DFT results

Compound & Symmetry & Case & Theory & Result & expt. \\
\hline
Co2GeSi & P21 & - & DFT (r2SCAN) & atomic volume 11 Å³ per atom & - \\
AlGa4InN6 & Cm, #8 & neutral nitrogen interstitial, 36-atom supercell, referenced to the pure elements & SevenNet-l3i5 (machine-learned potential) & defect formation enthalpy ΔHf 2.8 eV & - \\
Nd2O2Te & I4/mmm, #139 & - & DFT (PBEsol) & unit cell dimension a 3.960 angstrom; c 12.62 angstrom; theoretical density 7.523 g/cm^3; average distance from each atom to its closest neighbor 2.522 angstrom; shortest interatomic distance 2.293 angstrom & a = 4.031, c = 12.771 Å (diffraction) \\
ordered Ge0.5Si0.5O2 & C2221, #20 & aluminum atom occupying a silicon lattice site, 1/4 substitution & r2SCAN+D3(BJ) & net spin magnetisation per cell 1 Bohr magnetons; largest on-site spin moment 0.175 Bohr magnetons & - \\